- Ca1 O4 Zn3 [Amm2], +2% biaxial strain in the (010) plane, other dimensions held: mBJ hole effective mass (harmonic mean over directions) 1.512 m_e
- Bi2 Ge1 Sb2 Se7 [P3m1], +0.5% biaxial strain in the (0001) plane: rVV10 ε_⊥ (normal to the (0001) plane) -0.550 %
- Co1 O1 Pd1 S1 [R3m], -1.2% uniaxial strain along [0001]: DFT (PBEsol) (remark: doubtful) near-Fermi-level density of states (DOS, window half-width ≈ 0.2 eV) 0.365 states/eV per atom
- NbReTe4 [P-6m2]: rev-vdW-DF2 heat of formation -0.1 eV atom⁻¹
- Be15 Ni8 V6 [Fm3̄m]: DFT (PBE) lattice parameter a 10.36 angstrom
- C7 Si6 Ti1 [R3m], -1.5% biaxial strain in the (0001) plane: DFT (PBEsol) calculated smallest direct gap 1.356 eV
- NbW3C2N2 [Pmm2], -2% biaxial strain in the (001) plane: r2SCAN meta-GGA calculated band gap E_g 0.0 eV
- defect chalcopyrite zinc indium selenide, +1% biaxial strain in the (001) plane: PET-OMAD-S (machine-learned potential) V/N 27 Å^3/atom; vs experiment: unstrained ZnIn2Se4 (I-4): volume = 26.60 Å³/atom (diffraction)
- Al2 Ga1 In2 N8 Y3 [Cm], +1.2% uniaxial strain along [100]: DFT (PBEsol) hole effective mass (harmonic mean over directions) 1.075 m_e, strain energy E_s 1.485 meV/atom, uniaxial stress (+ tensile, − compressive) 3.280 GPa
- Ge1 Mn5 Ni1 Sn1 [Amm2]: DFT (PBE) V/N 13 Å^3/atom
- B1 indium nitride: DFT (PBEsol) Poisson's ratio (Hill) 0.255, speed of sound (longitudinal, polycrystalline) 6.122 km/s, transverse acoustic velocity v_T in polycrystalline form 3.510 km/s, θ_D from the mean sound velocity 499.3 K; vs experiment: InN (wurtzite, P63mc): Debye temperature = 660 K (calorimetric, calorimetry)
- NdTe (neodymium monotelluride) [Fm3̄m]: PBE+U net magnetic moment μ 1.6 μB/atom
- ScTaO₄ (scandium tantalate) [P1̄], +0.5% uniaxial strain along [100]: HSEsol calculated smallest direct gap 4.996 eV
- Pb1 Si7 [Pm], on the lattice of GeSi7: DFT (PBEsol) calculated band gap E_g 0.0 eV
- tetragonal perovskite barium titanate: DFT (PBE) average electronic part of the relative permittivity 6.181, long-wavelength refractive index n_∞ averaged over polarisation directions 2.486, Δn (n_e − n_o) -0.130; vs experiment: electronic permittivity = 5.4, refractive index = 2.365 (at 546 nm), size of the birefringence = 0.055 (tetragonal, single crystal, at 589 nm, 298 K, optically negative, nc < na)
- Ca1 Ga2 O6 Pb1 [R3̄], at 3 GPa: GLLB-SC (remark: doubtful) hole effective mass (harmonic mean over directions) 2.635 m_e